{"compound": "AlN4Sc2Y", "space_group": "R3m, rhombohedral", "method": "DFT-r2SCAN", "hole effective mass (harmonic mean over directions) [m_0]": 0.422}
{"compound": "CCaCsFO3", "space_group": "P-6m2, hexagonal", "system": "with the lattice vectors of CsSrCO3F", "method": "SCAN+rVV10", "theoretical energy gap [eV]": 4.59}
{"compound": "Ga2In2PSb3", "space_group": "Cm, monoclinic", "method": "DFT-r2SCAN", "remark": "without LO-TO splitting", "highest optical phonon frequency at Γ [cm⁻¹]": 329}
{"compound": "GeIn2Te", "space_group": "I-42d, tetragonal", "system": "(001) in-plane biaxial strain of +1.6%, no out-of-plane cell relaxation", "method": "mBJ", "theoretical energy gap [eV]": 0.32}
{"compound": "Al6As4GaP3", "space_group": "C2/m, monoclinic", "method": "DFT-PBEsol", "mean atomic volume [A^3/atom]": 17.3}
{"compound": "stannite-type CdCu2GeTe4", "method": "r²SCAN-L", "mean atomic volume [A^3/atom]": 29.0}
{"compound": "aluminium monoxycarbide", "space_group": "R-3m, rhombohedral", "method": "DFT-r2SCAN", "CBM effective mass [m_0]": 0.31}
{"compound": "AuBaGe3", "space_group": "I4mm, tetragonal", "method": "DFT-PBEsol", "near-Fermi-level density of states (DOS, window half-width ≈ 0.2 eV) [states/eV per atom]": 0.242, "polycrystalline shear modulus in the Voigt-Reuss-Hill approximation [GPa]": 36.44, "aggregate Young's modulus Y (VRH) [GPa]": 93.71, "elastic stiffness coefficient c11 [GPa]": 110.0, "elastic stiffness coefficient c12 [GPa]": 62.61, "elastic stiffness coefficient c13 [GPa]": 49.73}
{"compound": "IMgO6Tl", "space_group": "P312, trigonal", "method": "DFT-HSE06", "mean atomic volume [A^3/atom]": 12.0}
{"compound": "scheelite lutetium orthoniobate", "space_group": "I41/a, tetragonal", "method": "MACE-MPA-0 (machine-learned potential)", "formation energy from the elements [eV/atom]": -3.29}
{"compound": "In3Al2As3Sb2", "space_group": "R3m", "method": "DFT-HSE06", "theoretical direct band gap [eV]": 0.197}
{"compound": "Al2CaTe4", "space_group": "P4/nbm, tetragonal", "system": "(001) in-plane biaxial strain of +1%, no out-of-plane cell relaxation", "method": "DFT-r2SCAN", "strain energy Es [meV per atom]": 1.217, "average in-plane stress (tensile positive) [GPa]": 0.597}
{"compound": "AlIn4P3Sb2", "space_group": "Imm2, orthorhombic", "system": "4 GPa", "method": "DFT-HSE06", "remark": "without LO-TO splitting", "highest optical phonon frequency at Γ [cm⁻¹]": 397}
{"compound": "BrClSr", "space_group": "R-3m, rhombohedral", "method": "DFT-PBEsol", "lowest zone-center optical phonon frequency (negative if imaginary) [cm⁻¹]": 59.33, "average high-frequency dielectric constant": 3.222, "long-wavelength refractive index n∞ averaged over polarisation directions": 1.795, "extraordinary minus ordinary refractive index": 0.001}
{"compound": "BInZr3", "space_group": "Pm-3m, cubic", "method": "DFT-HSE06", "formation energy from the elements [eV/atom]": -0.53}
{"compound": "RuNiCu", "space_group": "P3m1", "method": "DFT-r2SCAN", "formation energy from the elements [eV/atom]": 0.19}
{"compound": "zinc-blende cadmium(II) telluride", "system": "uniaxial strain ε = +3% along [110]", "measured": "unstrained CdTe (zinc blende, F-43m): band gap 1.5 eV", "method": "r²SCAN+D4", "theoretical energy gap [eV]": 1.10}
{"compound": "L21 Co2MnSn", "system": "ε_biax = -1.5% in the (001) plane", "measured": "unstrained Co2MnSn (Fm-3m): volume 13.57 Å³/atom (diffraction)", "method": "DFT-r2SCAN", "mean atomic volume [A^3/atom]": 13.0}
{"compound": "AcBrS", "space_group": "P4/nmm, tetragonal", "method": "DFT-HSE06", "theoretical energy gap [eV]": 4.17}
{"compound": "1T-hafnium(IV) selenide", "space_group": "P-3m1, trigonal", "system": "shear strain of +4.5% between the [1-100] and [0001] directions", "method": "rVV10", "lowest zone-center optical phonon frequency (negative if imaginary) [cm⁻¹]": 81.54}
{"compound": "AgBaSr", "space_group": "I4mm, tetragonal", "method": "DFT-HSE06", "remark": "without LO-TO splitting", "highest optical phonon frequency at Γ [cm⁻¹]": 98}
{"compound": "Mo2S7SeW2", "space_group": "P3m1, trigonal", "method": "GFN1-xTB (tight binding)", "remark": "doubtful: it relaxed to a cell whose proportions differ from the given one's by over 8%", "theoretical energy gap [eV]": 0.60}
{"compound": "Ga5Nb2Zn", "space_group": "Cmmm, orthorhombic", "method": "MS1", "mean atomic volume [A^3/atom]": 15.5}
{"compound": "AlAs2Ga2P", "space_group": "P3m1, trigonal", "method": "DFT-PBEsol", "remark": "doubtful", "average high-frequency dielectric constant": 11.67, "lattice thermal conductivity at 300 K, averaged over x, y and z [W/mK]": 30.96, "κph(300 K) perpendicular to the c axis [W/mK]": 33.79, "lattice thermal conductivity κL along c at 300 K [W/mK]": 25.30, "mean phonon thermal conductivity κph at 300 K, excluding phonon-isotope scattering [W/mK]": 31.40, "long-wavelength refractive index n∞ averaged over polarisation directions": 3.416}
{"compound": "Ba2AuIn3", "space_group": "Cm", "system": "at 2 GPa", "method": "PET-OMat-S (machine-learned potential)", "lowest zone-center optical phonon frequency (negative if imaginary) [cm⁻¹]": 48.32}
{"compound": "CaCoOS", "space_group": "Cmc21", "system": "+3% shear strain between [010] and [100]", "measured": "unstrained CaCoOS (P63mc): ordered moment 2.72 μB (for Co, 8 K, neutron powder diffraction)", "method": "DFT-r2SCAN", "highest phonon frequency at q = 0 for the cell used in the calculation [cm⁻¹]": 646.1, "maximum spin magnetic moment on a single atom [Bohr magnetons]": 2.253, "strain energy Es [meV per atom]": 1.834, "σ_shear [GPa]": 1.178}
{"compound": "In3S2Se2", "space_group": "C2/m, monoclinic", "system": "ε_biax = -4.5% in the (001) plane", "method": "DFT-HSE06", "mean atomic volume [A^3/atom]": 22.7}
{"compound": "AlLi3P2", "space_group": "Ibam, orthorhombic", "method": "DFT-r2SCAN", "formation energy from the elements [eV/atom]": -0.79}
{"compound": "Mg2S4TeZn3", "space_group": "R3m, rhombohedral", "method": "r²SCAN+SOC", "remark": "doubtful: it includes the strain energy of another functional's geometry", "formation energy from the elements [eV/atom]": -1.06}
{"compound": "CdSe4TeZn4", "space_group": "Cm, monoclinic", "system": "with the lattice vectors of MgZn4Se4Te", "method": "mTASK", "theoretical energy gap [eV]": 2.50}
{"compound": "AgCaCoH6", "space_group": "F-43m, cubic", "method": "PET-OMat-S+D3(BJ) (machine-learned potential)", "polycrystalline shear modulus in the Voigt-Reuss-Hill approximation [GPa]": 31.48, "aggregate Young's modulus Y (VRH) [GPa]": 81.27, "elastic stiffness coefficient c11 [GPa]": 102.3, "elastic stiffness coefficient c12 [GPa]": 46.01, "elastic stiffness coefficient c44 [GPa]": 33.89, "Poisson's ratio (Hill)": 0.291}
{"compound": "Mo5W", "space_group": "Cmmm, orthorhombic", "method": "DFT-r2SCAN", "lowest zone-center optical phonon frequency (negative if imaginary) [cm⁻¹]": 128.0}